Calculated properties

trigonal Ga3AlN3As (P3m1) by PBEsol => DOS within ~0.4 eV of EF 0.154 states/eV per atom
trigonal PtSb2 (platinum diantimonide) (P-3m1) by PBE => cell volume per atom 25 Å³ per atom [expt.: PtSb2 (Pa-3): volume 22.28 Å³/atom (diffraction)]
zinc-blende ZnO, (1 1 0) surface, 11.5 Å slab by SevenNet-l3i5 (machine-learned potential) => surface energy σ 0.9 J/m²
rhombohedral PdNiSi4 (R-3m), (11-20) surface, 3.9 Å slab by rev-vdW-DF2 (remark: doubtful: it includes the strain energy of another functional's geometry) => surface energy σ 1.2 J/m²
tetragonal ordered Mg0.5Zn0.5O (P4/mmm), (1 1 0) surface, 6.3 Å slab by PBE (remark: doubtful: it includes the strain energy of another functional's geometry) => surface energy σ 0.6 J/m²
titanium dioxide(B), (1 1 0) surface, 10.7 Å slab by PBEsol => E_vac − E_CBM 4.6 eV [expt.: TiO2 (phase not stated): electron affinity 4.8 eV (single crystal, (110) face, derived from measured work function minus bulk Fermi level depth, UPS and conductivity)]
tetragonal TaNb2W4Al (P4/mmm), neutral antisite Ta on the W sublattice, relative to the pure elements, supercell of 32 atoms by PBE => defect formation enthalpy ΔHf -0.2 eV
AlF3 (aluminum fluoride), ultrathin sheet by PW91 => ionization potential (IP) 10.8 eV
orthorhombic Al5NP4 (Imm2) by HSE06@PBE => calculated band gap 1.3 eV
luzonite-type In3GaAs4 (P-43m), neutral Ga-on-As antisite, 32-atom cell by HSE03 (remark: doubtful) => net spin magnetization integrated over the cell 2 μ_B
hcp silver (P63/mmc), (0001) surface, 18.8 Å slab by PBEsol => surface energy σ 1.0 J/m² [expt.: Ag (Fm-3m): mean surface energy 1.1 J/m²]
monoclinic Hf2ZrS3Se3 (Cm) by PET-OMAD-S+D3(BJ) (machine-learned potential) => formation enthalpy -1.5 eV per atom
tetragonal TiAuCu2 (P4/mmm), (1 1 0) surface, 4.5 Å slab by PBEsol => surface energy σ 1.5 J/m²
tetragonal VSnO4 (I41md) by AM05 => calculated band gap 0.0 eV
orthorhombic CoNiB2 (Amm2), (0 1 0) surface, 8.8 Å slab by PBE => WF 4.9 eV
cubic YHg (Pm-3m) by LDA => DOS within ~0.4 eV of EF 0.959 states/eV per atom